Simulation summary

formula, space group, system, functional, remark, result, lab value
Zn6S5Se, C222, "neutral O interstitial, 24-atom cell", HSE06, -, calculated largest spacing between adjacent energy levels near the Fermi level 2.915 eV; calculated HOMO-LUMO gap 2.915 eV, -
Hf4S2Se5Te, Pm, "O substituting for Se (site 5 of 5), 1 in 10", HISS, -, calculated largest spacing between adjacent energy levels near the Fermi level 0.698 eV; calculated HOMO-LUMO gap 0.698 eV, -
yttrium silver sulfide YAgS2, P3m1, -, DD-r2SCANH, -, calculated largest spacing between adjacent energy levels near the Fermi level 3.519 eV; calculated HOMO-LUMO gap 3.519 eV, -
MgMnC2O6, R-3, "S substituting for O, 1 in 18", HSE06, -, calculated largest spacing between adjacent energy levels near the Fermi level 4.352 eV; calculated HOMO-LUMO gap 4.352 eV; total spin moment ms of the cell 15 μ_B; maximum site-projected spin moment 4.529 μ_B, -
NiBi2PtO6, R3, "neutral O vacancy (3-fold site), 30-atom cell", DD-r2SCANH, -, calculated largest spacing between adjacent energy levels near the Fermi level 1.711 eV; calculated HOMO-LUMO gap 1.711 eV; total spin moment ms of the cell 6 μ_B; maximum site-projected spin moment 1.698 μ_B, -
SnZrGe2O7, C2, -, ωB97X, -, calculated largest spacing between adjacent energy levels near the Fermi level 8.732 eV; calculated HOMO-LUMO gap 8.732 eV, -
ordered In0.125Ga0.875P, Amm2, -, TASK, -, calculated largest spacing between adjacent energy levels near the Fermi level 2.338 eV; calculated HOMO-LUMO gap 2.338 eV, -
SrMoO4, C2/c, -, DD-RSH-CAM, -, calculated largest spacing between adjacent energy levels near the Fermi level 7.077 eV; calculated HOMO-LUMO gap 7.077 eV, -
ZnV2O4, R3m, "neutral O vacancy (site 4 of 4), 28-atom cell", HSE03, -, calculated largest spacing between adjacent energy levels near the Fermi level 1.621 eV; calculated HOMO-LUMO gap 1.621 eV; total spin moment ms of the cell 16 μ_B; maximum site-projected spin moment 1.944 μ_B, -
wurtzite InAs, P63mc, -, CAM-B3LYP, -, calculated largest spacing between adjacent energy levels near the Fermi level 2.842 eV; calculated HOMO-LUMO gap 2.842 eV, "InAs (wurtzite, P63mc): band gap 0.44 eV (nanostructure, 300 K, polarized photocurrent spectroscopy)"
delafossite ScCuO2, R-3m, "Hf substituting for Cu, 1 in 7", r2SCAN+rVV10, -, calculated largest spacing between adjacent energy levels near the Fermi level 0.964 eV; calculated HOMO-LUMO gap 0.000 eV, "undoped ScCuO2 (3-layer polytype, R-3m): optical gap 3.88 eV (powder, UV-vis absorption spectra)"
ordered Ga0.75Al0.25Se0.5S0.5, P3m1, "neutral Ga-on-Al antisite defect, 32 atoms/cell", evGW@r2SCAN, -, calculated largest spacing between adjacent energy levels near the Fermi level 2.415 eV; calculated HOMO-LUMO gap 2.415 eV, -
Al3BP2As2, Pmm2, "neutral B vacancy, 72-atom cell", HSE06, -, calculated largest spacing between adjacent energy levels near the Fermi level 0.969 eV; calculated HOMO-LUMO gap 0.000 eV, -
ordered Sn0.4Ge0.6Se0.2Te0.8, Cm, "neutral Ge-on-Te antisite defect (site 4 of 4), 30 atoms/cell", TASK, -, calculated largest spacing between adjacent energy levels near the Fermi level 0.717 eV; calculated HOMO-LUMO gap 0.000 eV, -
SnPSe3, P2_1/c, "Te substitutional on Se (site 2 of 3), 1 out of 24", GGA-PBEsol, -, calculated largest spacing between adjacent energy levels near the Fermi level 1.107 eV; calculated HOMO-LUMO gap 1.107 eV, undoped SnPSe3 (P21/c): band gap 1.73 eV (single crystal)
alpha-dipotassium ditelluride, -, "Rb substitutional on K (site 1 of 2), 1 out of 18", TM, -, calculated largest spacing between adjacent energy levels near the Fermi level 0.468 eV; calculated HOMO-LUMO gap 0.468 eV, -
seligmannite (CuPbAsS3), -, "Cl substitutional on S (site 3 of 4), 1 out of 12", HSE06, -, calculated largest spacing between adjacent energy levels near the Fermi level 1.181 eV; calculated HOMO-LUMO gap 1.181 eV; total spin moment ms of the cell 1 μ_B; maximum site-projected spin moment 0.352 μ_B, undoped CuPbAsS3 (Pmn21): band gap 1.33 eV (295 K)
sodalite-type tetracalcium trialuminate, -, "Ni substitutional on Al, 1 out of 12", HSE06, -, calculated largest spacing between adjacent energy levels near the Fermi level 3.872 eV; calculated HOMO-LUMO gap 3.872 eV; total spin moment ms of the cell 3 μ_B; maximum site-projected spin moment 2.089 μ_B, -
Bi3AsS6, Cmc2_1, -, TASK, -, calculated largest spacing between adjacent energy levels near the Fermi level 2.166 eV; calculated HOMO-LUMO gap 2.166 eV, -
ordered WS0.25Te1.75, Cm, "neutral S self-interstitial, 24 atoms/cell", HSE06, -, calculated largest spacing between adjacent energy levels near the Fermi level 0.506 eV; calculated HOMO-LUMO gap 0.506 eV, -
ordered In0.5Al0.5N, P3m1, -, HSE06, -, calculated largest spacing between adjacent energy levels near the Fermi level 2.095 eV; calculated HOMO-LUMO gap 2.095 eV, "In0.5Al0.5N (alloy, wurtzite, P63mc): optical gap 2.56 eV (film, sputtered on sapphire, degenerate n-type 10^20-10^21 cm-3, Burstein-Moss shifted)"
EuMoO4, C2/c, "F substituting for O, 1 in 16", HSE06, doubtful: the cell isn't fully relaxed, calculated largest spacing between adjacent energy levels near the Fermi level 1.331 eV; calculated HOMO-LUMO gap 1.331 eV; total spin moment ms of the cell 29 μ_B; maximum site-projected spin moment 6.855 μ_B, -
ordered GeS0.5Te0.5, Pmc2_1, "Ga substitutional on Ge (next to 1 S), 1 out of 16", rVV10, -, calculated largest spacing between adjacent energy levels near the Fermi level 0.412 eV; calculated HOMO-LUMO gap 0.000 eV, -
ordered Sc0.625In0.375N, Amm2, "neutral Li interstitial, 32 atoms/cell", HSE06, -, calculated largest spacing between adjacent energy levels near the Fermi level 2.041 eV; calculated HOMO-LUMO gap 0.000 eV, -